{"formula": "NaLiH₂S₂", "sg": "Pm", "xc": "SevenNet-l3i5+D3(BJ) (machine-learned potential)", "frequency of the lowest Γ-point optical mode (negative values denote imaginary frequencies) [cm^-1]": -156.4}
{"formula": "Pb₅Si₈C", "sg": "R3m", "case": "cell parameters taken from Sn₅Si₈C", "xc": "DFT (LDA)", "density of electronic states g(E) within roughly 0.4 eV on either side of the Fermi level [states/eV per atom]": 0.227}
{"formula": "corundum-type Mg₄Ta₂O₉", "sg": "P3̄c1", "xc": "DFT-HSE06", "cell volume per atom [A^3/atom]": 10.8, "expt.": "volume 10.82 Å³/atom (diffraction)"}
{"formula": "intermetallic Au₂Ag₄Sn₃", "sg": "P1̄", "xc": "DFT-r2SCAN", "density of electronic states g(E) within roughly 0.2 eV on either side of the Fermi level [states/eV per atom]": 0.314}
{"formula": "intermetallic LaAu₄Sn", "sg": "F4̄3m", "xc": "WC", "density of electronic states g(E) within roughly 0.2 eV on either side of the Fermi level [states/eV per atom]": 0.377}
{"formula": "Mn₂BiSb₃ (manganese bismuth antimonide)", "sg": "Fmm2", "case": "cell parameters taken from Ti₂BiSb₃", "xc": "MS1", "magnetic moment [μB/atom]": 1.16}
{"formula": "intermetallic Rh₃Cd₂In", "sg": "P4/mmm", "xc": "SevenNet-0 (machine-learned potential)", "polycrystalline shear modulus in the Voigt-Reuss-Hill approximation [GPa]": 39.64, "Young's modulus E in the Hill approximation [GPa]": 109.0, "stiffness matrix element C11 [GPa]": 170.7, "stiffness matrix element C12 [GPa]": 133.7, "stiffness matrix element C13 [GPa]": 132.1, "stiffness matrix element C33 [GPa]": 170.0}
{"formula": "InSb", "sg": "C2/m", "xc": "PET-MAD-S 1.6 (machine-learned potential)", "remark": "doubtful: it relaxed to a cell whose proportions differ from the given one's by over 8%", "cell volume per atom [A^3/atom]": 27.2, "expt.": "InSb (F-43m): volume 33.85 Å³/atom (diffraction)"}
{"formula": "intermetallic MnIr₃Al₂", "sg": "P3̄m1", "case": "↑↓↑↓ spin order", "xc": "N12", "largest atomic spin magnetic moment [μ_B]": 3.387, "energy relative to the ferromagnetically initialized state [meV per Mn atom]": 72.97}
{"formula": "Li₂TlAsS₄", "sg": "I4̄2m", "case": "under biaxial strain of +1% in the (100) plane", "xc": "DFT-PBEsol", "optical transition energy (median) [eV]": 4.925, "strain energy Es [meV per atom]": 0.477, "average in-plane stress (tensile positive) [GPa]": 0.427}
{"formula": "Ni3Fe", "sg": "I4/mmm", "case": "on the lattice of Ni3Al", "xc": "DFT-PBEsol", "magnetic moment [μB/atom]": 1.15, "expt.": "unstrained Ni3Fe (Cu3Au type, Pm-3m): saturation moment per atom 1.2 μB (0 K, ordered state)"}
{"formula": "TaMoO₅ (tantalum molybdenum oxide)", "sg": "P4/nmm", "xc": "DFT-PBEsol", "density of electronic states g(E) within roughly 0.4 eV on either side of the Fermi level [states/eV per atom]": 0.348}
{"formula": "intermetallic MnCo₂Mg₃", "sg": "P4/mmm", "xc": "DFT-HSE06", "calculated band gap [eV]": 0.00}
{"formula": "AtBr₂Cl", "sg": "Cmc2₁", "xc": "rVV10", "remark": "doubtful: it relaxed to a cell whose proportions differ from the given one's by over 8%", "cell volume per atom [A^3/atom]": 33.6}
{"formula": "CdZnTe₂ (cadmium zinc telluride)", "sg": "P4̄m2", "case": "uniaxial strain ε = +3% along [110]", "xc": "HSEsol", "strong-absorption onset (α = 10 μm⁻¹) [eV]": 2.759, "589 nm reflectivity [%]": 25.85, "refractive index at 589 nm": 3.059, "extinction coefficient k at 589 nm": 0.164, "refractive index at 193 nm": 1.899, "extinction coefficient k at 193 nm": 2.306}
{"formula": "intermetallic Mg₄Sn₃", "sg": "Immm", "xc": "DFT-r2SCAN", "cell volume per atom [A^3/atom]": 23.3}
{"formula": "CsCl-type LuZn", "xc": "CHGNet 0.3.0 (machine-learned potential)", "cell volume per atom [A^3/atom]": 21.5, "expt.": "volume 21.27 Å³/atom (diffraction)"}
{"formula": "YAgCuPb", "sg": "F-43m", "xc": "DFT-r2SCAN", "stiffness matrix element C44 [GPa]": 31.13, "Voigt-Reuss-Hill Poisson ratio ν_VRH": 0.402}
{"formula": "SrZrO3", "sg": "Cmcm", "xc": "PET-OMAD-S (machine-learned potential)", "cell volume per atom [A^3/atom]": 13.7, "expt.": "SrZrO3 (Pnma): volume 13.79 Å³/atom (diffraction)"}
{"formula": "intermetallic Au₂CuSn", "sg": "Fm3̄m", "case": "external pressure of 6 GPa", "xc": "DFT-r2SCAN", "density of electronic states g(E) within roughly 0.2 eV on either side of the Fermi level [states/eV per atom]": 0.258, "average Fermi velocity [10⁵ m/s]": 10.02}
{"formula": "Li₂BaSiO₄", "sg": "I4̄2m", "case": "under biaxial strain of +1% in the (100) plane", "xc": "DFT-HSE06", "calculated Eg^dir [eV]": 6.429, "optical transition energy (median) [eV]": 12.62}
{"formula": "Sc4N2Se3", "sg": "C2/m", "xc": "SevenNet-0 (machine-learned potential)", "remark": "without LO-TO splitting", "highest phonon wavenumber at q = 0 (without LO–TO splitting) [cm^-1]": 647}
{"formula": "Ca2RuSbO6", "sg": "C2/m", "xc": "DFT-r2SCAN", "avg. NN distance at the Sb site (6 neighbors) [Å]": 1.990}
{"formula": "Pd₂BiTe (palladium bismuth telluride)", "sg": "P6̄m2", "case": "uniaxial strain ε = -1.2% along [11̄00]", "xc": "DFT-PBEsol", "density of electronic states g(E) within roughly 0.2 eV on either side of the Fermi level [states/eV per atom]": 0.506, "average Fermi velocity [10⁵ m/s]": 5.967, "strain energy Es [meV per atom]": 0.543, "uniaxial stress σ (positive in tension) [GPa]": -0.677}
{"formula": "Sn4SSe6Te", "sg": "P3m1", "case": "+3% uniaxial strain along [11-20]", "xc": "r2SCAN+D3(BJ)", "a-axis length [Å]": 3.837, "lattice parameter c [Å]": 24.82, "density [g/cm3]": 5.707, "mean nearest-neighbour (NN) spacing [Å]": 2.696, "shortest S nearest-neighbour distance [Å]": 2.596, "d_max from S to its first coordination shell [Å]": 2.662}
{"formula": "Y₂Cr₂C₃ (yttrium chromium carbide)", "sg": "C2/m", "xc": "RPA@r2SCAN", "E_form [eV per atom]": -0.40}
{"formula": "BAl3SbAs3", "sg": "P3m1", "xc": "DFT-HSE06", "remark": "doubtful: it includes the strain energy of another functional's geometry", "E_form [eV per atom]": -0.16}
{"formula": "intermetallic MgZrRhIn", "sg": "F4̄3m", "xc": "DFT (LDA)", "hole effective mass (harmonic mean over directions) [m0]": 0.772, "polycrystalline shear modulus in the Voigt-Reuss-Hill approximation [GPa]": 53.89, "Young's modulus E in the Hill approximation [GPa]": 143.2, "stiffness matrix element C11 [GPa]": 170.1, "stiffness matrix element C12 [GPa]": 123.9}
{"formula": "Sc₃GaSe₃S₃", "sg": "R3", "case": "cell parameters taken from Sc₃InSe₃S₃", "xc": "DFT (LDA)", "calculated Eg^dir [eV]": 1.236}
{"formula": "intermetallic Mo₃Mg", "sg": "Pm3̄n", "xc": "DFT (LDA)", "cell volume per atom [A^3/atom]": 15.1}
{"formula": "intermetallic MgTiCuGa", "sg": "Pmmm", "xc": "DFT-PBEsol", "remark": "without LO-TO splitting", "highest phonon wavenumber at q = 0 (without LO–TO splitting) [cm^-1]": 320}
{"formula": "Nb₂TiCrN₄ (niobium titanium chromium nitride)", "sg": "Imma", "xc": "SevenNet-l3i5 (machine-learned potential)", "polycrystalline shear modulus in the Voigt-Reuss-Hill approximation [GPa]": 76.97, "Young's modulus E in the Hill approximation [GPa]": 210.2, "Voigt-Reuss-Hill Poisson ratio ν_VRH": 0.365, "polycrystalline longitudinal sound velocity [km s⁻¹]": 7.175, "transverse elastic wave velocity in the polycrystal [km s⁻¹]": 3.306, "Debye temperature from elastic constants [K]": 513.5}